Volume: theory against experiment

CuTaN2 (R-3m): calculated: SevenNet-0 (machine-learned potential) 10.81 Å³/atom; rSCAN 10.68 Å³/atom; GGA-PBEsol 10.39 Å³/atom; r2SCAN meta-GGA 10.72 Å³/atom | lab: 12.38 Å³/atom (293 K, diffraction)
C34H44 (P-1): calculated: HSE06+D3 8.239 Å³/atom; r²SCAN+rVV10 8.07 Å³/atom | lab: 8.63 Å³/atom (223 K, diffraction)
Cu3Mo2O8(OH)2 (P-1): calculated: r²SCAN+U 12.23 Å³/atom; r2SCAN meta-GGA 12.19 Å³/atom | lab: 12.19 Å³/atom (296 K, diffraction)
Sr2Nb2O7 (Cmc21): calculated: PBE0 13.86 Å³/atom; HSE06+D3 13.4 Å³/atom; r2SCAN meta-GGA 13.88 Å³/atom; PBE+D3 13.86 Å³/atom; GGA-PBE 14.26 Å³/atom; GGA-PBEsol 13.73 Å³/atom; PET-OMAD-S (machine-learned potential) 13.71 Å³/atom; HSE06 hybrid DFT 13.87 Å³/atom | lab: 13.58 Å³/atom (diffraction)
B1 BaSe: calculated: PBE+D3(BJ) 35.82 Å³/atom; rVV10 36.91 Å³/atom; r2SCAN meta-GGA 36.71 Å³/atom; DFT-LDA 34.21 Å³/atom; B3LYP 38.17 Å³/atom; PBE0 36.52 Å³/atom; GGA-PBEsol 35.14 Å³/atom; HSE06 hybrid DFT 36.51 Å³/atom | lab: 35.94 Å³/atom (diffraction)
RbH2PO3 (P21/c): calculated: r2SCAN meta-GGA 14.34 Å³/atom | lab: 14.09 Å³/atom (150 K, diffraction)
PrZr2F11 (Ibam): calculated: r2SCAN meta-GGA 15.47 Å³/atom | lab: 15.02 Å³/atom (293 K, diffraction)
Na2UW2O10 (P-1): calculated: r2SCAN meta-GGA 13.61 Å³/atom | lab: 13.53 Å³/atom (diffraction)
HgC4H10S2 (C2/c): calculated: r²SCAN+rVV10 10.45 Å³/atom; r²SCAN+D4 10.72 Å³/atom | lab: 11.49 Å³/atom (294 K, diffraction)
Co2TaGa (Fm-3m): calculated: MACE-MPA-0 (machine-learned potential) 13 Å³/atom; r²SCAN+rVV10 12.8 Å³/atom; GGA-PBE 13.2 Å³/atom; HSE06 hybrid DFT 13.06 Å³/atom; SCAN 12.79 Å³/atom; PET-OMat-S (machine-learned potential) 13.17 Å³/atom; GGA-PBEsol 12.7 Å³/atom; r2SCAN meta-GGA 12.91 Å³/atom | lab: 12.99 Å³/atom (diffraction)
C2H5Li2NO6S (Pna21): calculated: r²SCAN+rVV10 8.91 Å³/atom | lab: 9.25 Å³/atom (293 K, diffraction)
elpasolite K2NaScF6 (Fm-3m): calculated: r²SCAN0 14.83 Å³/atom; GGA-PBE 15.95 Å³/atom; r²SCAN+rVV10 14.72 Å³/atom; CHGNet 0.3.0 (machine-learned potential) 15.93 Å³/atom; GGA-PBEsol 15.14 Å³/atom; optB88-vdW 15.03 Å³/atom; r2SCAN meta-GGA 15.01 Å³/atom; HSE06 hybrid DFT 15.45 Å³/atom | lab: 15.20 Å³/atom (diffraction)
RbAlF4 (P4/mmm): calculated: GGA-PBEsol 14.2 Å³/atom; HSE06 hybrid DFT 14.27 Å³/atom; r2SCAN meta-GGA 13.98 Å³/atom; DFT-LDA 13.31 Å³/atom; AFQMC on the volume (with the RPA's size correction and r²SCAN+rVV10's curve) 14.04 Å³/atom; GGA-PBE 14.82 Å³/atom; r²SCAN+SOC 13.98 Å³/atom; PET-MAD-S 1.6 (machine-learned potential) 13.99 Å³/atom | lab: 14.07 Å³/atom (diffraction)
LaAuGe (P63mc): calculated: GGA-PBE 24.09 Å³/atom; r2SCAN meta-GGA 23.92 Å³/atom; DFT-LDA 22.49 Å³/atom; GGA-PBEsol 22.97 Å³/atom; PET-OMAD-S (machine-learned potential) 23.05 Å³/atom; r²SCAN+rVV10 23.54 Å³/atom; r²SCAN+D3(BJ)-ATM 23.61 Å³/atom; SevenNet-0 (machine-learned potential) 24.36 Å³/atom | lab: 23.45 Å³/atom (diffraction)
Na5Hf2F13 (C2/m): calculated: r2SCAN meta-GGA 13.11 Å³/atom; GGA-PBE 13.95 Å³/atom | lab: 13.40 Å³/atom (293 K, diffraction)
sulvanite-type Cu3NbS4 (P-43m): calculated: HSE06 hybrid DFT 21.53 Å³/atom; B3LYP 22.9 Å³/atom; r2SCAN meta-GGA 20.64 Å³/atom; MACE-MPA-0 (machine-learned potential) 21.35 Å³/atom; GGA-PBE 21.26 Å³/atom; PET-MAD-S 1.6 (machine-learned potential) 20.78 Å³/atom; GGA-PBEsol 19.97 Å³/atom; PET-OMat-S (machine-learned potential) 20.97 Å³/atom | lab: 20.80 Å³/atom (294 K, diffraction)